First-principles data

Calculations on MgHf3N4 (Pm-3m) with r²SCAN yield a density of 11.33 g/cc, an energy relative to the most stable decomposition products of -18 meV per atom, a crystal binding energy relative to isolated atoms of 6.82 eV/atom and a N(EF) of 0.14 per eV per atom.
Calculations on the (110) MgRuAl2 surface (Fm-3m, no. 225) with r²SCAN yield a surface energy γ of 1.09 J/m².
When SmAg2In (Fm-3m) is measured, the volume is 21.45 Å³/atom (diffraction). Calculations on SmAg2In (Fm-3m) with r²SCAN yield a cell volume per atom of 21.6 Å³/atom.
Calculations on CeSc8Ge2S8 (P2/m, no. 10) with r²SCAN yield a cell volume per atom of 20.4 Å³/atom.
With r²SCAN, we obtain for MgC7 (Cmmm, no. 65) a ΔEf of 0.22 eV/atom.
With r²SCAN+U, we obtain for trigonal HfMo2O8 (P-31c, no. 163) a density of 4.66 g/cc and an energy relative to the most stable decomposition products of -7 meV per atom.
Calculations on the (112) ThB2C2 surface (P4/mbm, no. 127) with r²SCAN yield a surface energy γ of 1.78 J/m².
With r²SCAN, we obtain for CaFe4Pt2 (P42/mnm) (elements: metals) a lowest antisite pair formation energy of 1.08 eV.
With r²SCAN, we obtain for the (113) LaPd4Al surface (P4/mmm, no. 123) a workfunction of 3.91 eV.
With r²SCAN, we obtain for Sc3Ti3N5 (Pmmm, no. 47) a cell volume per atom of 11.3 Å³/atom.
Calculations on the (01-12) Zr16Si4C5N15 surface (P3m1, no. 156) with r²SCAN yield a surface energy γ of 2.34 J/m².
Calculations on Sc4Sb3Te (Cmmm) with r²SCAN+rVV10 yield a shear modulus G of 44 GPa and a Young's modulus of elasticity of 110 GPa.
With r²SCAN+rVV10, we obtain for Ge11TcTe8Se4 (P3m1, no. 156) a ΔEf of -0.02 eV/atom.
Calculations on Pt2ZnGa (P4/mmm, no. 123) with r²SCAN yield a density of 15.10 g/cc, an energy relative to the most stable decomposition products of 76 meV per atom, a crystal binding energy relative to isolated atoms of 4.51 eV/atom and a N(EF) of 0.23 per eV per atom.
Calculations on the (01-12) AuCrO2 surface (R-3m, no. 166) with the study of adsorption in HSE06 (starting from r²SCAN's structures) yield a ΔE_ads(H2O) at the HSE06 level of -0.83 eV, a ΔE_ads(NH3) at the HSE06 level of -1.12 eV and an adsorption energy of H2O relative to that of NH3 at the HSE06 level of 0.29 eV.
Calculations on Sr3Sb2O6 (R-3, no. 148) with HSE06 yield a calculated minimum direct energy gap of 4.19 eV and a calculated Eg (with SOC) of 4.03 eV.
With r²SCAN, we obtain for Ba3C11O2 (C2/m, no. 12) a ΔEf of -0.75 eV/atom.
Calculations on Cu3HfTa3O11 (P6_3/m, no. 176) with r²SCAN+U yield a net magnetization of 0.00 μB/atom.
Calculations on Cu4ScIn3Si4S16 (P-4, no. 81) with DD-r²SCANH with spin-orbit coupling yield a calculated band-gap energy of 3.09 eV.
With HSEsol, we obtain for TlIn18Sb5S36 (Pm, no. 6) a ΔEf of -0.55 eV/atom.
With r²SCAN+rVV10, we obtain for Ta4PdPb (P4/nmm, no. 129) a cell volume per atom of 19.4 Å³/atom.
With r²SCAN+rVV10, we obtain for ordered SnSe0.75S1.25 (P3m1, no. 156) a K0 of 34 GPa.
With HSE06, we obtain for Zn2PBr (Pna2_1, no. 33) a calculated band-gap energy of 2.80 eV.
Measurements on CdTe (F-43m) find an electronic permittivity of 7.1 (zincblende, 300 K). With r²SCAN, we obtain for zinc-blende CdTe (F-43m, no. 216) an ε∞ (r2SCAN) of 7.47.